First-principles data

[HSEsol] zinc-blende GaAs (F-43m) (remark: without LO-TO splitting): ω_max(Γ) = 275 1/cm; vs lab value: highest zone-centre phonon = 268.2 cm⁻¹ (far-infrared ellipsometry)
[r2SCAN] Ba4NaSb3O12 (Im-3m, cubic) (remark: of the electrons alone, at long wavelengths): refr. index = 2.00, birefringence Δn = 0.000
[HSE06] SrMg3SiN4 (I41/a): formation energy per atom = -1.05 eV/atom
[vdW-DF3-opt2] Sn3Y5 (P63/mcm, hexagonal): length of lattice vector a = 8.899 Å, c = 6.515 Å; vs lab value: a = 8.902, c = 6.536 Å (precipitate in Ti alloy)
[revPBE] zircon terbium vanadate: mean atomic volume = 14.1 Å³ per atom; vs lab value: volume = 13.44 Å³/atom (diffraction)
[revPBE+D3] titanite-type CaSi2O5: G_iso = 63.3 GPa, E (polycrystalline average) = 169 GPa, ν_iso = 0.332, elastic constant C11 = 259 GPa, elastic constant C12 = 83.5 GPa, elastic constant C13 = 87.4 GPa
[PBE0] β-uranium trioxide (P21, monoclinic): mean atomic volume = 15.5 Å³ per atom; vs lab value: UO3 (Pm-3m): volume = 17.82 Å³/atom (diffraction)
[vdW-DF2] uranium monoxide (Fm-3m, cubic): formation energy per atom = -2.72 eV/atom
[HLE17] rock salt calcium selenide (Fm-3m, cubic), on the r2SCAN+rVV10 structure: computed E_gap = 2.81 eV; vs lab value: band gap = 3.85 eV (NaCl type, single crystal, 2 K, indirect, X conduction band to Gamma valence band)
[r2SCAN0] Ca2N (R-3m): G_iso = 15.9 GPa, E (polycrystalline average) = 41.8 GPa, ν_iso = 0.314, elastic constant C11 = 111 GPa, elastic constant C12 = 31.1 GPa, elastic constant C13 = 4.7 GPa
[PBE0] AsSeI (P21/c, monoclinic) (remark: it relaxed far from the starting structure): computed minimum direct energy gap = 3.31 eV
[vdW-DF-cx] HgCr2S4 (Fd-3m): local spin moment on Cr = 2.69 μ_B; vs lab value: ordered moment = 2.7 μB (for Cr, 1.5 K, neutron powder diffraction)
[PBE] EuLi2GeS4 (I-42m, tetragonal): length of lattice vector a = 6.557 Å, c = 7.737 Å; vs lab value: a = 6.545, c = 7.696 Å
[PBE+D3] pyrite-type nickel diselenide (remark: D3 may have made this false): length of lattice vector a = 5.854 Å; vs lab value: a = 5.95 Å (pyrite type)
[optB88-vdW] potassium ytterbium tungstate (C2/c, monoclinic): formation energy per atom = -2.67 eV/atom
[r2SCAN, corrected for spin-orbit coupling] BiCuOSe (P4/nmm): computed E_gap = 0.21 eV; vs lab value: band gap = 0.8 eV (ZrCuSiAs type)
[r2SCAN] A15 GaMo3: length of lattice vector a = 4.939 Å; vs lab value: a = 4.938 Å (45 K, diffraction)
[LAK] cubic perovskite barium zirconate: formation energy per atom = -3.60 eV/atom; vs lab value: formation enthalpy = -423.2 kcal/mol, or -3.67 eV/atom (298 K)
[LDA] rock-salt LaS (Fm-3m): elastic constant C33 = 235 GPa, elastic constant C44 = 22.6 GPa, elastic constant C66 = 22.6 GPa
[HSE06] CsPbI2Br (Pnma): computed E_gap = 2.45 eV
[BLYP] Pd3Gd (Pm-3m, cubic): mean atomic volume = 19.0 Å³ per atom; vs lab value: volume = 16.98 Å³/atom (diffraction)
[DD-RSH-CAM with spin-orbit coupling] wurtzite ZnO (P63mc), on the r2SCAN structure: computed minimum direct energy gap = 3.92 eV; vs lab value: band gap = 3.35 eV (300 K)
[r2SCAN+rVV10] CdI2-type tin diselenide: cohesive energy = 3.40 eV/atom; vs lab value: cohesive energy = 3.03 eV per atom (heats of formation)
[r2SCAN+D4] AuCu3-type Pt3Tm: length of lattice vector a = 4.044 Å; vs lab value: a = 4.04 Å (diffraction)